With DLPNO-CCSD(T)/CBS//B3LYP-D4 plus ωB97M-V/SMD solvation with no outer waters, we obtain for the aqueous equilibrium [VO2F2]⁻ + HF + H2O ⇌ [VOF3(OH)(H2O)]⁻ (remark: not checked against measurements, and ωB97M-V/SMD's mean absolute error on binding constants is 8.1 log units; a large T1 diagnostic) a log K value for the reaction at 25 °C of -4.2. With r²SCAN on r²SCAN+rVV10 geometries, we obtain for one He atom in amorphous phase of Al2SiO5 (remark: not checked against measurements; a learned potential made the glass; in some cells counted from a lower form of the glass) a migration barrier from the lowest-energy site to the highest saddle point on the most favorable path through the glass, median across 5 simulation cells of 0.89 eV. Calculations on lithium diffusing by the vacancy mechanism in W (wolfram) in Im-3m (on W's site, paired with a vacancy of W) with PBEsol on r²SCAN geometries (remark: not checked against measurements) yield a barrier to long-range 3D migration of 1.74 eV, a highest saddle-point energy for solute jumps, relative to the most stable solute–vacancy pair of 0.53 eV and a vacancy–solute binding energy, positive for attraction of -0.03 eV. Calculations on vacancy-assisted diffusion of substitutional aluminum on rhodium sites in fcc elemental rhodium (path: the lowest for long-range travel) with DFT (PBEsol) (remark: a rival form or path lies close; this method missed its lab check) yield a migration volume ΔVm = ∂Em/∂P of 1.9 Å3, a biaxial strain sensitivity of the activation energy for migration, (111) plane, tension positive, signed minimum over orientations of -75 meV/%, a dE_m/dε for in-plane biaxial strain, (111) plane (ε > 0 in tension, max. over orientations) of -28 meV/%, a minimum strain derivative of the migration barrier over orientations, uniaxial stress along [100] (tensile strain positive) of -109 meV/% and a maximum strain derivative of the migration barrier over orientations, uniaxial stress along [100] (tensile strain positive) of 34 meV/%. Calculations on an oxygen divacancy (V(O)–V(O)) in monoclinic gallium sesquioxide (on the O site with 3 Ga neighbours at a mean 1.91 Å and the O site with 3 Ga neighbours at a mean 1.87 Å, net spin 0 μB at charge +2 and 1 μB at charge +1) with HSE06 hybrid DFT (remark: one charge is never the lowest (negative U)) yield a configuration coordinate displacement ΔQ for the +2/+1 transition of 5.23 amu^½ Å and a maximum ionic displacement between the +2 and +1 charge states of 0.56 Å. With RPBE//rev-vdW-DF2, we obtain for Al(C2H5)3 adsorbed on Al-terminated RuAl(100) precovered with 1.9 tmm per nm² (1.07 nm² cell, tmm: trimethylenemethane) (remark: the same calculation in rev-vdW-DF2 missed its lab check on clean surfaces) a chemisorption or physisorption energy (negative if bound) of 0.34 eV and an adsorption energy difference from the bare surface (positive if weaker) of 0.64 eV. Calculations on an O atom (of a hydroxyl; neighbours Zn at 2.09 Å (which has 4 O), In at 2.32 Å (6 O), In at 2.39 Å (5 O); H at 0.968 Å; 0.97 Å from the defect) at interstitial H (charge +1; as a hydroxyl; nearest metals Zn at 2.6 Å, In at 2.7 Å, In at 2.7 Å, In at 2.9 Å and Zn at 2.9 Å) in In-Ga-Zn oxide (amorphous, 5:1:6 metal atomic ratio) (1 eV broadening, energy scale calibrated to ZnO's measured peak) with r²SCAN with a full core hole (remark: such values missed their lab check; a learned potential made the glass) yield an O K-edge onset energy (σ = 0.25 Mb) of 532.71 eV, an O K-edge XAS centroid (528–548 eV) of 538.97 eV, an O K-edge XANES peak energy (peak 1 of 3) of 534.5 eV, a photon energy of O K-edge absorption peak 2 of 3 of 538.4 eV and an E_peak (O K-edge absorption, peak 3 of 3) of 540.8 eV. With DFT (PBEsol), we obtain for the B step (close-packed, with a triangular microfacet) on the (111) surface of Ir (iridium) in Fm-3m (unreconstructed, one layer high, from the vicinal (221) surface with terraces 7.8 Å wide, mean over the Ir atoms with 9 neighbours within 3.25 Å) an outward displacement from the bulk position normal to the vicinal surface of -0.07 Å, an average relative bond-length change Δd/d_bulk of -1.2 % and an εd − EF (occupied states only) of -3.27 eV. Calculations on NiSi in Pnma (MnP-type structure, axes b < a < c) with DFT (PBEsol) yield an a-axis lattice constant of 5.105 Å, a unit cell dimension b of 3.361 Å and a lattice constant c of 5.513 Å. In the lab, it shows a = 5.15, b = 3.35, c = 5.6 Å (powder, X-ray diffraction, on the paper's own axes). Calculations on ZnCl⁺ formation from gas-phase ZnClI (e⁻ + ZnClI → ZnCl⁺ + I + 2e⁻) with ωB97M-V//ωB97X-D3(BJ) (remark: not checked against measurements) yield a 0 K thermochemical limit for the reaction of 12.07 eV. With PBEsol + defect scattering theory, we obtain for a nitrogen interstitial in Al3Sc (scandium trialuminide) in Pm-3m (remark: not checked against measurements) a Δρ0/c in the dilute limit of 17.7 μΩ cm per at.%. Calculations on the reaction [C2H3O2]* + Hf(MeCp)2Me(OMe) → Me* + [C2H3O2]Hf(MeCp)2(OMe) (Hf(MeCp)2Me(OMe) = methoxo(methyl)bis(methylcyclopentadienyl)hafnium) at a full inhibitor layer of acetic acid (bound by AcOH + OH* → C2H3O2* + H2O; 3.4 per nm²) on amorphous SiO2 with 4.1 OH per nm² (1.45 nm² cell) with rev-vdW-DF2//r²SCAN+rVV10 (remark: not checked against measurements; an unconfirmed saddle; one patch of a glass that a learned potential made; the slab has a lower form) yield a ΔE‡ relative to the separated reactants of 1.11 eV and a barrier height measured from the adsorbed state of 1.87 eV. With PBE0-D3(BJ)//ωB97X-D3(BJ), we obtain for gaseous TaCl4(OSiH3) (name: tetrachloro(siloxo)tantalum) (remark: not checked against measurements) an ionization energy without geometry relaxation of 10.50 eV, an adiabatic ionization potential of 9.67 eV, a VEA of 1.91 eV, an adiabatic electron affinity of 2.20 eV and a negative-ion vertical detachment energy of 2.60 eV. With DFT-LDA, we obtain for Al-doped rutile TiO2 with 2 Al replacing Ti and 1 O vacancy per 16 formula units (lowest arrangement found, (001) film at -1% biaxial strain, space group Fmm2, the ideal rutile cell's axes a ≤ b) (remark: the same calculation in PBEsol on the r2SCAN+rVV10 structure missed its lab check; the rutile cell can't hold a distortion that may lower it) an electronic dielectric constant along a of 6.35, a relative permittivity at optical frequencies for E ∥ b of 6.35 and a high-frequency dielectric constant along c of 7.70. With ωB97X-D3(BJ), we obtain for the protolysis transition state (TiI4 + CH3CH(CH3)OH → Ti(CH3CH(CH3)O)I3 + HI, gas phase) (singlet path) a breaking Ti–I bond length of 3.13 Å, a Mayer bond order of the breaking Ti–I bond of 0.42, a breaking H–O bond length of 1.35 Å, a Mayer bond order of the breaking H–O bond of 0.24, a length of the forming Ti–O bond of 1.84 Å and a Mayer bond order between the bond-forming Ti and O atoms of 0.82. With r2SCAN meta-GGA, we obtain for Te on C's site in C in Fd-3m (charge +2) a Te displacement from the ideal lattice site of 0.00 Å. With r²SCAN on HSE06 geometries, we obtain for N on O's site next to a vacancy of O in wurtzite ZnO in P63mc (charge 0, spin 1/2, about Cs symmetry, nucleus: Zn with 3 O at 1.94 to 1.95 Å, with the most spin, mean of 2 alike) (remark: this charge is never the stable one; the isotropic part lacks core polarization) a ⁶⁷Zn Fermi contact parameter a of 103 MHz and a ⁶⁷Zn dipolar hyperfine coupling T (A∥ = a_iso + 2T) of 6.18 MHz. Calculations on an O atom (bonded to 2 In and 1 Ga; 3.57 Å from the defect) at an O vacancy (charge 0; the missing O was bonded to 3 In; nearest metals In at 1.8 Å, In at 1.9 Å, In at 2.3 Å, Ga at 3.2 Å and Zn at 3.6 Å) in amorphous InGaZnO4 of low density (4.75 g/cm³) with LAK on r²SCAN geometries (remark: such values missed their lab check; a learned potential made the glass) yield a C_Q(¹⁷O) of 4.75 MHz. Calculations on interstitial N next to interstitial N in wurtzite GaN in P63mc (charge +1, spin 1/2, about C1 symmetry, nucleus: N with 1 N at 1.39 Å and 3 Ga at 1.95 to 2.05 Å, 1.39 Å from the atom with the most spin) with DD-PBE0 on HSE06 geometries yield an isotropic hyperfine parameter A_iso of ¹⁴N of 5.32 MHz, a ¹⁴N anisotropic hyperfine constant b (A∥ = a + 2b) of 3.10 MHz, a ¹⁴N nuclear quadrupole coupling constant of 4.26 MHz and a net spin within the atom's Voronoi cell of 0.053 electrons. Calculations on MeOH adsorbed on Ru(0001), with a quarter layer of O in hcp hollows (2×2) (coverage 0.99 per nm², intact) with RPBE (remark: not checked against measurements) yield an E_slab+ads − E_slab − E_ads,free of -0.33 eV. With ωB97X-D3(BJ), we obtain for gaseous NF2 (name: nitrogen difluoride) a charge on the N atom from Hirshfeld population analysis (HPA) of 0.07 e, a Hirshfeld partial charge on each fluorine atom of -0.04 e, a N Hirshfeld spin population of 0.76 and a Hirshfeld spin population ρ_spin of each F of 0.12. Calculations on the process TeOF3(g) + e⁻ → TeOF2(g) + F⁺(g) + 2e⁻ with B2GP-PLYP-D3(BJ)//ωB97X-D3(BJ) (remark: not checked against measurements) yield a 0 K thermochemical limit for the reaction of 19.08 eV. Calculations on Ge migration by the vacancy mechanism in Au in Fm-3m (path: the lowest for long-range travel, on Au's site, paired with a vacancy of Au) with r2SCAN meta-GGA yield a migration barrier of 0.35 eV. With PBE0-D3(BJ)//ωB97X-D3(BJ), we obtain for the gas-phase dissociative ionization e⁻ + CF3COF → CF3CO + F⁺ + 2 e⁻ (parent molecule: trifluoroacetyl fluoride) a 0 K thermochemical limit for the reaction of 22.46 eV.